Crystal  Symmetry  System  observed  Functional  Volume [Å³/atom]
Bi₂Se₂SnTe₂  R3m, No. 160  (0001) in-plane biaxial strain of -1.6%  -  vdW-DF-cx  31.2
Sr4SbAs  P4/mmm  -  -  PBEsol  35.8
ordered Mg₀.₅Zn₀.₅S₀.₇₅Te₀.₂₅  P3m1, No. 156  at 6 gigapascals  -  HSE06  21.6
In₄NP₃  R3m, No. 160  -  -  r2SCAN+D3(BJ)-ATM  22.9
Al₂B  P3̄m1, No. 164  -  -  SCAN+rVV10  12.6
ordered Sn₀.₅Ge₀.₄Si₀.₁  I4̄, No. 82  -  -  HSE06  28.4
AuCuIn₄Sc₆  I4/mmm, No. 139  (001) in-plane biaxial strain of +1.5%  -  PBEsol  20.5
MnSn₂  I4/mcm, No. 140  -  volume = 20.13 Å³/atom (diffraction)  HSE06  22.7
Mg₃N₂  R3̄c, No. 167  -  -  MACE-MPA-0+D3(BJ) (machine-learned potential)  11.7
NaBiSe2  R3m  -  -  PET-OMAD-S (machine-learned potential)  27.0
C₄Si₃Ti  P4̄m2, No. 115  at 4 gigapascals  -  GFN1-xTB (tight binding)  11.1
FeSi-type OsSi  P2₁3, No. 198  -  volume = 13.22 Å³/atom (diffraction)  PET-MAD-S 1.6 (machine-learned potential)  13.4
HfNbV2C4  P2/m  -  -  PET-OMat-S (machine-learned potential)  10.5
Cu₃Ti₄W  P4/mmm, No. 123  -  -  PBEsol  14.5
ordered CdS₀.₆Te₀.₄  R3m, No. 160  -  -  GAM  31.3
chalcopyrite AlCuSe₂  -  uniaxial strain ∥ [110]: +0.75%  unstrained AlCuSe2 (I-42d): volume = 21.54 Å³/atom (diffraction)  r2SCAN  21.7